First-principles data

BEEF-vdW gives α-sodium iridate a computed band gap of 0.0 eV. As measured, it has a band gap of 0.34 eV (monoclinic layered honeycomb, single crystal, 130 K, angle-integrated photoemission with in-situ potassium deposition).